Computed values

1. Cr₂P₂O₇ in C2/m, no. 12: r2SCAN+U largest atomic magnetic moment 3.12 μB, magnetisation μ_0M 0.00 T, energy advantage of parallel spin alignment over the best alternative arrangement -7 meV per magnetic atom
2. MnNiAs in Pnma, no. 62: DFT-r2SCAN largest atomic magnetic moment 3.92 μB, magnetisation μ_0M 1.12 T, absolute spin polarisation at the Fermi level 78 %, energy advantage of parallel spin alignment over the best alternative arrangement 17 meV per magnetic atom
3. LaCrSbO₆ in C2/c, no. 15: r2SCAN+U largest atomic magnetic moment 1.69 μB, magnetisation μ_0M 0.00 T, energy advantage of parallel spin alignment over the best alternative arrangement -1 meV per magnetic atom
4. NbMoI₈ in Cc, no. 9: r2SCAN+rVV10 (remark: the magnetic order is undecided) largest atomic magnetic moment 1.65 μB, magnetisation μ_0M 0.00 T, absolute spin polarisation at the Fermi level 0.0 %, energy advantage of parallel spin alignment over the best alternative arrangement -3 meV per magnetic atom
5. TiO(OH) in Pmn2₁, no. 31: r2SCAN+U largest atomic magnetic moment 0.65 μB, magnetisation μ_0M 0.00 T, energy advantage of parallel spin alignment over the best alternative arrangement -18 meV per magnetic atom
6. MnNiP in P4/nmm, no. 129: DFT-PBE largest atomic magnetic moment 2.49 μB, magnetisation μ_0M 0.00 T, absolute spin polarisation at the Fermi level 0.0 %, energy advantage of parallel spin alignment over the best alternative arrangement -14 meV per magnetic atom
7. CeNi₂GeP in I4mm, no. 107: DFT-r2SCAN largest atomic magnetic moment 0.65 μB, magnetisation μ_0M 0.00 T, absolute spin polarisation at the Fermi level 0.0 %, energy advantage of parallel spin alignment over the best alternative arrangement -26 meV per magnetic atom
8. LaCrMoO₆ in C2/m, no. 12: r2SCAN+U largest atomic magnetic moment 2.33 μB, magnetisation μ_0M 0.00 T, energy advantage of parallel spin alignment over the best alternative arrangement -24 meV per magnetic atom
9. TlCuMn₂Te₃ in Amm2, no. 38: r2SCAN+rVV10 largest atomic magnetic moment 4.36 μB, magnetisation μ_0M 0.00 T, energy advantage of parallel spin alignment over the best alternative arrangement -57 meV per magnetic atom
10. CoH2 in Fm-3m: DFT-r2SCAN largest atomic magnetic moment 1.32 μB, magnetisation μ_0M 0.00 T, absolute spin polarisation at the Fermi level 0.0 %, energy advantage of parallel spin alignment over the best alternative arrangement -73 meV per magnetic atom
11. O'3-NaNiO2 in C2/m: DFT-HSE06 largest atomic magnetic moment 0.87 μB, magnetisation μ_0M 0.30 T, energy advantage of parallel spin alignment over the best alternative arrangement 0.0 meV per magnetic atom [experimental value: ordered moment = 1 μB (monoclinic Jahn-Teller distorted layered structure, powder, for Ni, neutron diffraction)]
12. FeMoO₄ in P2/c, no. 13: DFT-r2SCAN largest atomic magnetic moment 3.69 μB, magnetisation μ_0M 0.65 T, absolute spin polarisation at the Fermi level 100 %, energy advantage of parallel spin alignment over the best alternative arrangement 74 meV per magnetic atom
13. TlMn₂AuTe₄ in Imma, no. 74: r2SCAN+rVV10 (remark: the magnetic order is undecided) largest atomic magnetic moment 4.26 μB, magnetisation μ_0M 0.23 T, absolute spin polarisation at the Fermi level 31 %, energy advantage of parallel spin alignment over the best alternative arrangement -0.4 meV per magnetic atom
14. CsFeTe2 in C2/m: r2SCAN+rVV10 largest atomic magnetic moment 3.33 μB, magnetisation μ_0M 0.00 T
15. MnCo2NiC in P4/mmm: DFT-r2SCAN largest atomic magnetic moment 3.98 μB, magnetisation μ_0M 1.68 T, absolute spin polarisation at the Fermi level 11 %, energy advantage of parallel spin alignment over the best alternative arrangement 60 meV per magnetic atom
16. NiWO4 in I41md: r2SCAN+U (remark: the magnetic order is undecided) largest atomic magnetic moment 1.69 μB, magnetisation μ_0M 0.36 T, energy advantage of parallel spin alignment over the best alternative arrangement 0.4 meV per magnetic atom [experimental value: NiWO4 (P2/c): ordered moment = 2.25 μB (single crystal, for Ni, single-crystal neutron diffraction)]
17. Mn₂GeSiTe₆ in P31m, no. 157: DFT-r2SCAN largest atomic magnetic moment 4.18 μB, magnetisation μ_0M 0.31 T, absolute spin polarisation at the Fermi level 100 %, energy advantage of parallel spin alignment over the best alternative arrangement 29 meV per magnetic atom
18. PaMo₆S₈ in R3̄, no. 148: DFT-r2SCAN (remark: the magnetic order is undecided) largest atomic magnetic moment 0.92 μB, magnetisation μ_0M 0.04 T, energy advantage of parallel spin alignment over the best alternative arrangement 0.0 meV per magnetic atom
19. MnFeO₂ in C2/m, no. 12: r2SCAN+U largest atomic magnetic moment 4.23 μB, magnetisation μ_0M 0.00 T, energy advantage of parallel spin alignment over the best alternative arrangement -69 meV per magnetic atom
20. Co₃Fe₈O₁₆ in P2/m, no. 10: r2SCAN+U largest atomic magnetic moment 3.96 μB, magnetisation μ_0M 0.60 T, energy advantage of parallel spin alignment over the best alternative arrangement -249.2 meV per magnetic atom
21. EuMgSiO₄ in I4̄, no. 82: DFT-r2SCAN largest atomic magnetic moment 6.82 μB, magnetisation μ_0M 0.85 T, energy advantage of parallel spin alignment over the best alternative arrangement 1 meV per magnetic atom
22. CsKFe₄O₇ in P312, no. 149: DFT-HSE06 largest atomic magnetic moment 4.04 μB, magnetisation μ_0M 0.00 T
23. Sr₄Co₂Fe₂O₁₁ in P2/m, no. 10: r2SCAN+U largest atomic magnetic moment 3.22 μB, magnetisation μ_0M 0.00 T, energy advantage of parallel spin alignment over the best alternative arrangement -91 meV per magnetic atom
24. Ra2TiMoO6 in I4/mmm: r2SCAN+U largest atomic magnetic moment 1.08 μB, magnetisation μ_0M 0.00 T, energy advantage of parallel spin alignment over the best alternative arrangement -57 meV per magnetic atom
25. Cu2ZnTcO6 in Fmmm: DFT-r2SCAN largest atomic magnetic moment 0.54 μB, magnetisation μ_0M 0.00 T, absolute spin polarisation at the Fermi level 0.0 %
26. MnBr2 in Pbcn: r2SCAN+U+rVV10 largest atomic magnetic moment 4.53 μB, magnetisation μ_0M 0.00 T, energy advantage of parallel spin alignment over the best alternative arrangement -31 meV per magnetic atom [experimental value: MnBr2 (CdI2 type, P-3m1): ordered moment = 5 μB (for Mn)]
27. Np2In5Ga in Pbam: DFT-r2SCAN largest atomic magnetic moment 3.79 μB, magnetisation μ_0M 0.00 T, absolute spin polarisation at the Fermi level 0.0 %, energy advantage of parallel spin alignment over the best alternative arrangement -147 meV per magnetic atom
28. Y₇Mg₃H₈ in P4/mmm, no. 123: DFT-r2SCAN largest atomic magnetic moment 0.09 μB, magnetisation μ_0M 0.02 T, absolute spin polarisation at the Fermi level 7 %, energy advantage of parallel spin alignment over the best alternative arrangement 6 meV per magnetic atom
29. MnNbBr₆ in P312, no. 149: r2SCAN+U+rVV10 largest atomic magnetic moment 4.52 μB, magnetisation μ_0M 0.00 T
30. NiB₂O₄ in C2/c, no. 15: r2SCAN+U largest atomic magnetic moment 1.71 μB, magnetisation μ_0M 0.00 T, energy advantage of parallel spin alignment over the best alternative arrangement -7 meV per magnetic atom
31. Mg₄Mn₂GeO₈ in I4/mmm, no. 139: DFT-r2SCAN largest atomic magnetic moment 4.10 μB, magnetisation μ_0M 0.00 T, energy advantage of parallel spin alignment over the best alternative arrangement -98.7 meV per magnetic atom
32. BaCuO2 in Pnma: DFT-r2SCAN largest atomic magnetic moment 0.56 μB, magnetisation μ_0M 0.00 T, energy advantage of parallel spin alignment over the best alternative arrangement -3.8 meV per magnetic atom